Crystal & Space group & Case & Functional & Result & lab value \\
\hline
Fe$_2$B$_2$O$_5$ & No. 2 & - & r2SCANh & atomic volume 10.0 A^3/atom & - \\
PbBrF & P4/nmm & - & vdW-DF-cx & enthalpy of formation -1.70 eV atom⁻¹ & - \\
ZnBr$_2$ & No. 142 & - & r2SCANh & lattice parameter a 11.801 Å; c lattice constant 21.550 Å & a = 11.434, c = 21.8 Å \\
zincblende BeSe & - & - & DFT (PBE) & enthalpy of formation -0.80 eV atom⁻¹ & - \\
MnAl2O4 spinel & Fd-3m & - & AM05 & calculated direct band gap 2.39 eV & - \\
InCsCl$_3$ & No. 87 & - & revTPSS & enthalpy of formation -1.50 eV atom⁻¹ & - \\
MgBr2 & P-3m1 & - & r2SCAN+D3 & calculated band-gap energy 5.21 eV & band gap = 8.2 eV \\
K2Hg(CN)4 & Fd-3m & - & AM05 & lattice parameter a 12.956 Å & a = 12.76 Å (spinel) \\
perovskite OsNaO$_3$ & - & - & r2SCAN+rVV10 & lattice parameter a 5.361 Å; lattice constant b 7.538 Å; c lattice constant 5.292 Å & a = 5.384, b = 7.58, c = 5.328 Å (synchrotron powder XRD, on the paper's own axes) \\
half-Heusler FeNbSb & - & - & revPBE+D3 & enthalpy of formation -0.40 eV atom⁻¹ & - \\
β-Ga$_2$O$_3$ & - & - & vdW-DF3-opt2 & atomic volume 10.8 A^3/atom & volume = 10.44 Å³/atom (273 K, diffraction) \\
zinc-blende BP & F-43m & on the r2SCAN structure & DD-RSH-CAM & calculated direct band gap 4.39 eV & BP (F-43m): smallest direct gap = 4.25 eV (film, photo- and electroreflectance) \\